Computed values

1. (100)-oriented tungsten diphosphide surface in C2/m, no. 12, 3.7 Å film: DFT-PBE vacuum work function 4.8 eV
2. LiGaS2 in I-42d, (110) surface, 6.0 Å film: HSE06@PBE computed band gap 3.8 eV; vs measured: bulk LiGaS2 (Pna21): band gap = 3.93 eV (300 K, optical absorption)
3. Ca2PbO4 in Pbam: MACE-MPA-0 (machine-learned potential) modulus of rigidity (Hill average) 51.56 GPa, modulus of elasticity (Hill average) 133.3 GPa, ν$_{VRH}$ 0.293, polycrystalline longitudinal sound velocity 5.499 km/s, polycrystalline shear wave velocity 2.975 km/s, θ$_D$ from elastic constants 407.2 K
4. YMn6Sn2Si2Ge2 in P6/mmm: DFT-PBE atomic volume 15 A^3/atom
5. Cd$_3$ZnTe$_4$ in P-43m, no. 215: PBEsol+U atomic volume 33 A^3/atom
6. In$_3$P$_2$Sb in P3m1, no. 156: DFT-PBE atomic volume 30 A^3/atom
7. L10 NiPt: PW91 net magnetization 0.5 μB/atom; vs measured: NiPt (disordered, Fm-3m): saturation moment per atom = 0.25 μB (disordered, vibrating sample magnetometer)
8. HfTi$_3$ in P4/mmm, no. 123, point defect Ta$_{Hf}$, 1 in 8: LDA (VWN) density of electronic states g(E) within roughly 0.4 eV on either side of the Fermi level 1.714 states/eV per atom
9. BaAl4 in I4/mmm, (100) surface, 6.8 Å film: WC vacuum work function 3.3 eV
10. Ga$_4$Se$_3$S in P3m1, no. 156, point defect V$_{S}^{0}$, 32-atom cell: HSE06@PBE computed electronic gap between occupied and empty levels 0.717 eV
11. InGa5P5As in P3m1: PBE+D3(BJ) computed max. energy gap near E$_F$ 0.759 eV, computed electronic gap between occupied and empty levels 0.759 eV
12. Ga$_2$AlP$_3$ in Cm, no. 8: DFT-PBE computed max. energy gap near E$_F$ 1.683 eV, computed electronic gap between occupied and empty levels 1.683 eV
13. ScB2N3 in C2/m, (100) surface, 10.6 Å film: DFT (LDA) (remark: doubtful: it includes the strain energy of another functional's geometry) surface energy γ 0.5 J/m^2
14. (11-20)-oriented TiNbCN surface in R3m, no. 160, 9.2 Å film: DFT-PBEsol (remark: doubtful) density of electronic states g(E) within roughly 0.2 eV on either side of the Fermi level 0.325 states/eV per atom
15. In$_2$TeSe in Pmn2$_1$, no. 31, point defect Se$_{Te}^{0}$ (site 1 of 2), 32-atom cell, from the pure elements: r²SCAN+D3(BJ) E$_f$ -0.4 eV
16. In2GaAlSb4 in P-4m2, Ti substituting for Ga, 1 in 4: DFT-r2SCAN computed max. energy gap near E$_F$ 0.427 eV, computed electronic gap between occupied and empty levels 0.427 eV
17. SnZnSe$_2$ in R3m, no. 160: PBE+D3(BJ) lowest zone-center optical phonon frequency (negative if imaginary) 36.45 cm⁻¹
18. (001)-oriented rocksalt yttrium nitride surface, 12.3 Å film: PW91 E$_{vac}$ − E$_{CBM}$ 3.0 eV
19. Mg3ZnO4 in C2/m: DFT-PBE minimum interatomic distance 2.117 Å
20. Hg3Al2S6 in R3, Sn substituting for Al (site 1 of 2), 1 in 6: RPBE (remark: doubtful: it includes the strain energy of another functional's geometry) substitution energy E$_{sub}$ 2.1 eV
21. Zn$_4$Te$_2$SSe in Amm2, no. 38: PET-OMAD-S (machine-learned potential) modulus of rigidity (Hill average) 26.48 GPa, modulus of elasticity (Hill average) 68.73 GPa, ω$_{max}$(Γ) of the simulation cell 269.1 cm⁻¹, ΔE$_{mix}$ vs. Amm2 Zn$_4$S$_3$Se and Amm2 Zn$_4$Te$_3$Se 28.63 meV atom⁻¹, ν$_{VRH}$ 0.298, polycrystalline longitudinal sound velocity 4.138 km/s
22. Ti$_2$MoAl in Fm-3m, no. 225: DFT-PBEsol density of electronic states g(E) within roughly 0.2 eV on either side of the Fermi level 0.708 states/eV per atom, ⟨v$_F$⟩ 3.161 10⁵ m/s
23. ZnSiSb2 in R3m: DFT-r2SCAN density of electronic states g(E) within roughly 0.4 eV on either side of the Fermi level 0.188 states/eV per atom
24. TiMoSe4 in P-6m2: GFN1-xTB (tight binding) (remark: doubtful: it relaxed to a cell whose proportions differ from the given one's by over 8%) density of electronic states g(E) within roughly 0.4 eV on either side of the Fermi level 0.603 states/eV per atom